First-principles data

Formula & Space group & Case & Functional & Remark & Result & experiment \\
\hline
HgZnSTe & R3m & +0.5% uniaxial strain along [11-20] & DFT (PBE) & - & volume per atom 28 A^3/atom & - \\
K₂PdC₂ & P3̄m1 & - & PET-OMAD-S (machine-learned potential) & - & c44 5.32 GPa; VRH Poisson's ratio 0.312 & - \\
PtSn₂ & I4/mmm & on the lattice of PtBi2 & DFT (PBEsol) & - & density of states N(E) averaged over approximately E_F ± 0.2 eV 0.550 states/eV per atom; mean Fermi speed 7.653 10⁵ m/s & - \\
ordered Ta₀.₂Nb₀.₈N & P6̄m2 & -1.2% biaxial strain in the (11-20) plane & DFT (PBE) & - & theoretical E_g 0.0 eV & - \\
CSi3 & P3m1 & +3.6% shear strain between [0001] and [1-100] & DFT-LDA & - & theoretical E_g 0.0 eV & - \\
GeSi₃C & R3m & - & GFN1-xTB (tight binding) & - & c33 215.6 GPa; c44 40.04 GPa & - \\
Na₂O & Pn3̄m & - & PET-OMAD-S (machine-learned potential) & - & shear modulus (VRH average) 17.97 GPa; Hill-averaged Young's modulus 45.76 GPa; c11 40.80 GPa; c12 30.03 GPa; c44 37.82 GPa; VRH Poisson's ratio 0.273 & - \\
Ta₅Ni & Cmmm & at 7.5 GPa & EAM (force field) & - & volume per atom 16 A^3/atom & - \\
KCuMoN₂ & P4̄m2 & - & DFT (PBEsol) & - & density of states N(E) averaged over approximately E_F ± 0.2 eV 0.564 states/eV per atom & - \\
SnGePCl & - & nanosheet, +1.5% biaxial strain in its plane & LAK & - & strain-induced change in total energy 1.899 meV per atom; mean in-plane stress (σ_xx + σ_yy)/2 (negative in compression) 0.800 N/m & - \\
wurtzite CdS & P6₃mc & -0.75% biaxial strain in the (0001) plane & DFT (PBE) & - & volume per atom 26 A^3/atom & unstrained CdS (P63mc): volume = 25.12 Å³/atom (diffraction) \\
LiMnNbO₄ & Imma & - & r2SCAN meta-GGA & not the ground state & theoretical E_g 0.0 eV & - \\